Calculated properties

LDA predicts that Y2CoSn8 (space group P4/mmm) has a computed band gap of 0.00 eV.
GFN1-xTB (tight binding) gives Ge$_{3}$Si$_{3}$C (space group Cm) (+2% axial strain along [001] at fixed cross-section) an electronic density of states near the Fermi level (within about 0.4 eV) of 0.104 states/eV per atom.
PBE+D3(BJ) gives W3MoSe6Te2 (space group P3m1) (-1.5% biaxial strain in the (0001) plane) a (0001) out-of-plane strain of 0.615 %.
PET-MAD-S 1.6 (machine-learned potential) predicts that TaW$_{3}$Se$_{5}$Te$_{3}$ (space group Pm) (remark: doubtful: it includes the strain energy of another functional's geometry) has an E$_{f}$ of -0.48 eV atom⁻¹.
PET-MAD-S 1.6+D3(BJ) (machine-learned potential) predicts that W$_{4}$S$_{7}$Te (space group Cm) has a volume of 19.1 Å³/atom.
In experiments on RuSrO3 (Pnma) at ambient pressure, the ordered moment is 1.4 μB (for Ru, neutron powder diffraction). r2SCAN gives cubic RuSrO$_{3}$ (space group Pm-3m) (at 10 GPa) an electronic density of states near the Fermi level (within about 0.2 eV) of 0.225 states/eV per atom, a spin polarisation near the Fermi level of -65.09 % and a maximum site-projected spin moment of 1.437 μB.
In the lab, ZnTe (F-43m) shows a shear modulus of 23 GPa (polycrystal, 298 K) and a Young's modulus of 61.1 GPa. LDA predicts that hexagonal ZnTe (space group P6$_{3}$mc) has a Voigt–Reuss–Hill shear modulus of 20.98 GPa, a Young's modulus E in the Hill approximation of 55.19 GPa, an elastic stiffness coefficient c$_{11}$ of 80.17 GPa, an elastic stiffness coefficient c$_{12}$ of 39.09 GPa and an elastic stiffness coefficient c$_{13}$ of 28.71 GPa.
In experiments on SnGe7 (alloy, Fd-3m), the band gap is 0.49 eV (film, 4 K, photoluminescence peak). GFN1-xTB (tight binding) predicts that SnGe$_{7}$ (space group Cm) ((001) plane strained biaxially by -2%) has a computed band gap of 0.00 eV.